DFT results

PBEsol+D3(BJ)+SOC run on hexagonal La2O3 (P-3m1), (0001) surface, 12.1 Å film finished: calculated minimum direct energy gap = 3.987 eV; vs measured: La2O3 (C-form, Ia-3): optical gap 5.6 eV (film, onset of strong absorption, UV absorption edge)
PBE0@PBE run on Si2GeN4 (P21/m), (010) surface, 7.4 Å film finished: calculated minimum direct energy gap = 3.087 eV
PBE0@PBE run on monoclinic AlCl3 (C2/m), 2D slab, 4-layer-thick film finished: calculated minimum direct energy gap = 7.572 eV
r²SCAN run on (110) c-BP surface, 20.8 Å thick film finished: calculated minimum direct energy gap = 1.702 eV; vs measured: BP (F-43m): smallest direct gap 4.25 eV (film, photo- and electroreflectance)